DFT results

## AgCNTe (space group Pnnm)
PET-MAD-S 1.6 (machine-learned potential) results
volume: 25.3 Å³ per atom

## rutile GeO2
PBEsol results
volume: 9.4 Å³ per atom
measured: volume = 9.26 Å³/atom (diffraction)

## TiGe2O6 (space group No. 21)
rigid-ion Morse (force field) results
volume: 17.8 Å³ per atom

## AuAsO4 (space group No. 82)
r²SCAN+D3(BJ) results
volume: 13.3 Å³ per atom

## InBiTe2 (space group R3m)
r2SCAN results
volume: 35.6 Å³ per atom

## CuSr2SO2 (space group No. 71)
MACE-MPA-0 (machine-learned potential) results
volume: 18.4 Å³ per atom

## Pb4Sb2O (space group No. 107)
r2SCAN results
volume: 28.8 Å³ per atom

## Ru2Ir3Cr (space group No. 38)
MACE-MPA-0 (machine-learned potential) results
volume: 13.9 Å³ per atom

## GeCr2VSe2S4 (space group No. 1)
MACE-MPA-0 (machine-learned potential) results
volume: 18.9 Å³ per atom

## Pb3SrGe2Se8 (space group No. 5)
r2SCAN results
volume: 28.9 Å³ per atom

## TaHfSe2Te2 (space group No. 10)
r²SCAN+D3(BJ) results
volume: 26.2 Å³ per atom

## Fe2SSe (space group No. 99)
r²SCAN+D3(BJ) results
volume: 16.9 Å³ per atom

## Pt5Se7Te3 (space group No. 8)
rVV10 results
volume: 23.1 Å³ per atom

## ZnMgTe2 (space group No. 122)
PBEsol results
volume: 30.6 Å³ per atom

## SnSr3BaS5 (space group No. 8)
LDA results
volume: 26.5 Å³ per atom

## eta-AuSn4 (space group Ccce)
vdW-DF3-opt2 results
volume: 25.7 Å³ per atom
measured: AuSn4 (Aea2): volume = 24.84 Å³/atom (diffraction)

## In2Ti6Se (space group No. 225)
r²SCAN+SOC results
volume: 18.9 Å³ per atom

## CuLi5 (space group No. 38)
HSE06 results
volume: 17.2 Å³ per atom

## Mo2W3Ta2 (space group No. 166)
r²SCAN+SOC results
volume: 16.3 Å³ per atom

## CoNi (space group C2/m)
MACE-MPA-0 (machine-learned potential) results
volume: 10.9 Å³ per atom

## Ag3AsO4 (space group No. 218)
PBEsol results
volume: 14.1 Å³ per atom
measured: volume = 14.31 Å³/atom (diffraction)

## Sc3AsS (space group No. 11)
SG4 results
volume: 19.7 Å³ per atom

## Al4AsP3 (space group Pm-3m)
GFN1-xTB (tight binding) results
volume: 17.0 Å³ per atom

## Au2CuAg5 (space group I4/mmm)
r2SCAN results
volume: 16.7 Å³ per atom